Calculated properties

| compound | symmetry | method | average volume per atom [A^3/atom] | expt. |
|---|---|---|---|---|
| PtGeS | P213 | DFT-HSE06 | 16.9 | - |
| CsRb3Hg3 | P63/m | DFT-r2SCAN | 52.8 | - |
| LuGa2 | P6/mmm | DFT-PBEsol | 18.4 | - |
| KMn2AsS | I4mm | DFT-r2SCAN | 22.9 | - |
| ScIrBi | F-43m | DFT-PBEsol | 21.9 | - |
| BaSrNI | R-3m | r2SCAN+rVV10 | 28.8 | - |
| Rb3TlF6 | R-3 | DFT-r2SCAN | 20.9 | Rb3TlF6 (I4/mmm): volume 20.11 Å³/atom (diffraction) |
| NaMgPO4 | Pca21 | r2SCAN+rVV10 | 13.3 | NaMgPO4 (P212121): volume 10.93 Å³/atom (diffraction) |